Simulation summary

r2SCAN predicts that AlBiO4 (Cmmm) has a formation energy from the elements of -1.84 eV per atom. rigid-ion Morse (force field) predicts that cubic spinel Zn2GeO4 has an average volume per atom of 10.0 Å³ per atom. As measured, Zn2GeO4 (R-3) has a volume of 13.41 Å³/atom (diffraction). r²SCAN+D3(BJ)-ATM predicts that substitutional O on the S site in InSbS (C2/m) (1 in 12) has a ΔE_sub of -0.88 eV. rev-vdW-DF2 gives GeSnS2Te2 (C2/m) a density of states within about 0.4 eV of the Fermi energy of 0.432 states/eV per atom.